First-principles data

rutile SnO₂ in P4₂/mnm | PET-OMat-S (machine-learned potential) | volume 12.6 Å³ per atom; vs lab value: volume 11.91 Å³/atom (diffraction)